DFT results

When Cu2InGaO4 in P2/m is calculated with MACE-MPA-0 (machine-learned potential), the E_form is -1.35 eV/atom.
We ran DFT (LDA) on a two-dimensional crystal of InS (uniaxial strain of +0.75% in the sheet plane, transverse to the shortest primitive vector) (remark: doubtful) and found that its harmonic mean of the directional hole effective masses is 3.366 m_e.
We ran DFT-PBE on Ti8C5 in R-3m, No. 166 and found that its mean atomic volume is 12.4 Å3/atom.
When ordered Zr0.5Ti0.5Ge in R-3m, No. 166 (+0.8% uniaxial deformation along [0001]) is calculated with revTPSS (remark: doubtful), the average v_F is 3.796 10⁵ m/s.
We ran TPSS on L10-ordered MnGa (in the ferromagnetic phase) and found that its magnetic moment is 1.23 μ_B/atom.
We ran HSE06@PBE on Ba2YTaO6 in P4/mmm, No. 123 (-1% uniaxial deformation along [110]) and found that its theoretical energy band gap is 4.31 eV. Experiment gives unstrained Ba2YTaO6 (Fm-3m) a band gap of 4.6 eV (powder, diffuse reflectance).
When NaMnF4 in P2_1/c, No. 14 is calculated with PBE+U, the mean atomic volume is 13.6 Å3/atom. Experimentally, it has a volume of 12.81 Å³/atom (diffraction).
When 4H-BaRuO3 ((0001) in-plane biaxial strain of -1.5%) is calculated with PET-OMAD-S (machine-learned potential), the E_strain is 4.458 meV atom⁻¹ and the direction-averaged in-plane stress σ_ip (positive for tension) is -3.669 GPa.